Simulation summary

compound & space group & functional & calculated E_gap [eV] & measured \\
\hline
MgSeO3 & Pnma & r²SCAN & 4.66 & - \\
Br1 Hf2 I1 N2 & P21/m & DD-r2SCANH with spin-orbit coupling & 2.50 & - \\
Ba2 H1 Sb1 & R-3m & HSE06 & 1.81 & - \\
Ba1 I2 O1 Sn1 & C2/m & HSE06 & 2.92 & - \\
Be1 Cs1 O4 P1 & P63mc & HSE06 & 7.36 & - \\
NaBaPO4 & P3m1 & r²SCAN & 5.50 & - \\
F2 O2 W1 & Fmm2 & HSE06+D3 & 4.41 & - \\
Co1 Ta1 Te2 & P3m1 & r²SCAN & 0.54 & - \\
Na2NiH6 & Fm-3m & HSE06 & 4.12 & - \\
SrOsO5 & P21/c & r2SCAN+rVV10 & 1.56 & - \\
Be1 H1 N1 & P4/nmm & HSE06 & 4.63 & - \\
Bi1 Cl3 & P-3 & an optimally tuned hybrid with spin-orbit coupling & 4.56 & - \\
Al1 O4 Sb1 & I41md & HSE06 & 3.46 & - \\
Lu2 Te3 & R-3 & r2SCAN+rVV10 & 1.13 & - \\
zinc-blende GaP & - & r2SCAN+rVV10 & 1.78 & band gap = 2.26 eV (300 K) \\
Bi1 F7 Pb2 & Cm & r²SCAN & 5.20 & - \\
Li2Ce4N4Se3 & R-3m & HSE06 & 2.03 & - \\
Ba1 Ge1 H1 In1 & R-3m & HSE06 & 0.00 & - \\
La1 Sn1 & Cmcm & PBE & 0.00 & - \\
Ca5 F1 Sb3 & Pnma & HSE06 & 1.62 & - \\
H2 N2 Th1 & P21/c & r2SCAN+rVV10 & 2.75 & - \\
Ba2 H6 Li1 Na1 & Fm-3m & an optimally tuned hybrid with spin-orbit coupling & 4.06 & - \\
Cl1 O3 Pb1 V1 & Pnma & HSE06 & 3.18 & band gap = 2.25 eV (powder, diffuse reflectance) \\
V2ZnGaN & P3m1 & r²SCAN & 0.00 & - \\